Simulation summary

We ran hybrid DFT (HSE06) on IrCo (Pm-3m) (remark: not the ground state) and found that its calculated VBM–CBM gap is 0.0 eV.
Measurements on MoSe2 (phase not stated) find a hole mass of 0.67 m_e (monolayer, spin-resolved, lighter of two spin-split valence bands). When 3R-molybdenum diselenide is calculated with rev-vdW-DF2, the directionally averaged hole effective mass (harmonic mean) is 0.973 m_0.
When Pd3Al (Pm-3m) (on the lattice of Pd3Sn) is calculated with optB88-vdW, the DOS within ~0.2 eV of E$_F$ is 0.868 states/eV per atom and the average v$_F$ is 3.218 10⁵ m/s.
We ran DFT (r2SCAN) on Zr2In (Cmcm) and found that its V/N is 23 A^3/atom.
When ordered Sn$_{0.75}$Si$_{0.25}$ (Imm2) (pressurized to 0.5 GPa) is calculated with SevenNet-l3i5+D3(BJ) (machine-learned potential), the V/N is 30 A^3/atom.
We ran DFT (r2SCAN) on CdSnSTe (I-4m2) and found that its power reflection coefficient at 589 nm is 49.67 %, its index of refraction n for 589 nm light is 3.756, its k at 589 nm is 2.689, its index of refraction n for 193 nm light is 1.298 and its k at 193 nm is 1.684.
When PbTe$_2$ (I4/mcm) is calculated with DFT (LDA), the V/N is 32 A^3/atom.
We ran optPBE-vdW on W$_3$Ti$_2$Zr$_2$N$_7$ (R3m) and found that its DOS within ~0.4 eV of E$_F$ is 0.463 states/eV per atom.
We ran DFT (r2SCAN) on trigonal BaSi2 (P-3m1) (-0.8% uniaxial strain along [11-20]) and found that its mean strain normal to the load axis is 0.228 %.
When zinc arsenide (R$\bar{3}$c) is calculated with TM, the DOS within ~0.2 eV of E$_F$ is 0.059 states/eV per atom.
Measurements on YNaCs2Br6 (Fm-3m) find a volume of 36.12 Å³/atom (diffraction). We ran DFT (PBEsol) on double perovskite YNaCs$_2$Br$_6$ and found that its V/N is 35 A^3/atom.
When Ga$_2$NbZr$_3$C$_2$ (P$\bar{3}$m1) (P$\bar{3}$m1 configuration, 0% heteroatomic pairs) is calculated with DFT (r2SCAN), the DOS within ~0.4 eV of E$_F$ is 0.363 states/eV per atom and the energy per atom referenced to the P3m1 atomic arrangement is 9.651 meV/atom.
We ran hybrid DFT (HSE06) on YSc$_3$Se$_3$S$_3$ (R3) and found that its calculated minimum direct energy gap is 2.668 eV.
When Cr$_2$CdGeO$_6$ (R3) is calculated with DFT (r2SCAN), the V/N is 10 A^3/atom.
We ran DFT (PBEsol) on Cu$_5$Ir (P4/mmm) and found that its incompressibility is 195 GPa.
We ran PET-MAD-S 1.6+D3(BJ) (machine-learned potential) on ordered Mg$_{0.5}$Zn$_{0.5}$Se (P$\bar{6}$m2) (+3% [0001] uniaxial strain, lateral dimensions fixed) and found that its softest optical mode frequency at q = 0 (negative if unstable) is -121.4 cm⁻¹.
When Ag2ZnAsSeS3 (Cc) is calculated with DFT (PBEsol) (remark: doubtful: the cells may differ in a second way, such as a distortion that only some of them made, so their differences needn't come from the stated change), the calculated VBM–CBM gap is 0.0 eV.
As measured, YP (Fm-3m) has a band gap of 1.0 eV. When yttrium phosphide (Cmcm) is calculated with hybrid DFT (HSE06), the calculated VBM–CBM gap is 0.0 eV.
We ran hybrid DFT (HSE06) on Pd$_6$FeHf (P4/mmm) (-2.4% equibiaxial strain in (001)) and found that its DOS within ~0.2 eV of E$_F$ is 0.202 states/eV per atom, its spin polarisation of the electronic states near the Fermi level is -1.09 % and its max. atomic spin moment m$_s$ is 3.896 Bohr magnetons.
We ran r2SCAN0 on SrSiO3 (Pm-3m) (-1.5% biaxial strain in the (001) plane) and found that its calculated minimum direct energy gap is 7.246 eV, its strain energy E$_s$ is 5.858 meV/atom and its direction-averaged in-plane stress σ$_{ip}$ (positive for tension) is -6.371 GPa.
When Sc$_2$YS$_3$ (P$\bar{3}$m1) (-2% [11$\bar{2}$0] uniaxial strain) is calculated with DFT (r2SCAN), the lattice parameter a is 3.756 Å, the length of lattice vector c is 9.312 Å, the ρ is 4.065 g cm⁻³, the average nearest-neighbour interatomic distance is 2.629 Å, the minimum first-shell distance around S is 2.605 Å and the distance from S to its farthest first-shell neighbor is 2.742 Å.
When Zn$_5$MgTe$_6$ (P3m1) is calculated with SevenNet-0 (machine-learned potential), the V/N is 30 A^3/atom.
When CrCoFe6 (I4/mmm) is calculated with PBEsol+DMFT, the maximum PM-phase persistent d-shell moment is 1.705 Bohr magnetons and the maximum short-time (τ = 0) d-shell moment is 2.308 Bohr magnetons.
When W$_7$Ge (I4/mmm) is calculated with DFT (PBEsol), the V/N is 15 A^3/atom.